Calculated properties

| formula | space group | system | functional | remark | result | measured |
|---|---|---|---|---|---|---|
| RbCoF3 | Pm-3m | - | optB88-vdW | - | spin moment of Co 2.50 μB | RbCoF3 (phase not stated): ordered moment = 3 μB (for Co, 4.2 K) |
| stannite Cu2CdSnSe4 | I-42m | - | BEEF-vdW | - | lattice constant a 5.974 Å; lattice constant c 11.711 Å | a = 5.834, c = 11.404 Å (diffraction) |
| CaC2 | I4/mmm | based on the r2SCAN crystal structure | RPA | - | energy of formation -0.23 eV per atom | formation enthalpy = -59.8 kJ/mol (C11, 298 K) |
| Rb4Ge(P2Se6)2 | Pca21 | - | vdW-DF-cx | - | lattice constant a 14.169 Å; lattice constant b 7.206 Å; lattice constant c 24.175 Å | a = 14.188, b = 7.357, c = 24.291 Å (293 K, diffraction, on the paper's own axes) |
| chalcopyrite ZnSiP2 | - | - | B3LYP | - | volume 19.8 Å³ per atom | - |
| (NH4)6Sb4(SO4)3F12 | P3 | - | B3LYP | it relaxed far from the starting structure | lattice constant a 17.709 Å; lattice constant c 7.662 Å | a = 17.104, c = 7.543 Å (trigonal, single crystal, 298 K, X-ray diffraction) |
| EuAuSb | P6_3/mmc | - | r²SCAN+D3 | - | longitudinal speed of sound 3.21 km/s; transverse speed of sound 1.79 km/s; Debye temperature 198 K | - |
| RuO2 | P4_2/mnm | - | RPBE | the same as without the splitting, since it is a metal in RPBE | highest phonon at Γ with LO-TO splitting 654 cm⁻¹ | - |
| tephroite (Mn2SiO4) | - | - | PBEsol | - | bulk modulus 125 GPa | bulk modulus = 129.8 GPa (single crystal, 295 K, Brillouin spectroscopy) |
| hexagonal ReB2 | P6_3/mmc | - | vdW-DF3-opt2 | - | lattice constant a 2.902 Å; lattice constant c 7.489 Å | a = 2.9, c = 7.478 Å (hexagonal, powder) |
| rutile ZnF2 | - | - | PET-OMat, Reuss's bound at 300 K, on a structure that the potential relaxed and DFT didn't | - | bulk modulus 86 GPa | bulk modulus = 105.2 GPa (adiabatic) |
| alpha-ZrSi | Pnma | - | LDA | - | volume 16.9 Å³ per atom | volume = 17.41 Å³/atom (diffraction) |
| cuprostibite (Cu2Sb) | - | - | PBEsol | - | lattice constant a 3.956 Å; lattice constant c 6.045 Å | a = 4, c = 6.092 Å (tetragonal) |
| hexagonal La2O2S | P-3m1 | - | RPBE | - | calculated band gap 3.16 eV | - |
| LuMnO3 | P63cm | - | vdW-DF-cx | - | isotropic shear modulus 74.0 GPa; isotropic Young's modulus 194 GPa; isotropic Poisson's ratio 0.312; elastic constant C11 229 GPa; elastic constant C12 122 GPa; elastic constant C13 131 GPa | - |
| CrP4 | C2/c | - | PBE0 | - | Debye temperature 620 K | - |